SrSbAsO6 (P312, no. 149); SevenNet-l3i5 (machine-learned potential); atomic volume: 14.0 Å³ per atom
A15 V3Ge; DFT-LDA; atomic volume: 12.6 Å³ per atom; vs measured: volume = 13.65 Å³/atom (diffraction)
Sn2ZrS3Te3 (P3m1, no. 156), +1.6% axial strain in the [11-20] direction; rev-vdW-DF2; atomic volume: 27.2 Å³ per atom
IrAlO4 (I41md, no. 109), -1% axial strain in the [110] direction; MACE-MPA-0 (machine-learned potential); atomic volume: 10.1 Å³ per atom